Simulation summary

Cu2ZnSnTe2Se2 in C2 by r²SCAN+rVV10 => mean atomic volume 25 Å³ per atom
SrPtSi2 in Cmcm by r²SCAN+rVV10 => mean atomic volume 20 Å³ per atom
Ag2HgSiTe4 in I-42m by HSE06+D3 => mean atomic volume 30 Å³ per atom
Ga2MoO6 in P4_2/mnm by r²SCAN+rVV10 => mean atomic volume 10 Å³ per atom
W3B2 in P4/mbm by LDA => mean atomic volume 11 Å³ per atom
Tl2SnSb2Te6 in P-31m by r²SCAN+rVV10 => mean atomic volume 35 Å³ per atom
ScTiAs in I4/mmm, NSP calculation by r2SCAN => mean atomic volume 18 Å³ per atom
6H-CaAlSi in P6_3/mmc by r2SCAN => mean atomic volume 22 Å³ per atom
Ba3P4 in Fdd2 by r²SCAN+rVV10 => mean atomic volume 30 Å³ per atom; vs measured: volume = 29.74 Å³/atom (diffraction)
BiCuPtS3 in P212121 by r2SCAN => mean atomic volume 20 Å³ per atom; vs measured: volume = 20.32 Å³/atom (diffraction)
Li5Nb6O18 in P1 by HSE06 => mean atomic volume 11 Å³ per atom
WB31N32 in C2 by r²SCAN+rVV10 => mean atomic volume 9 Å³ per atom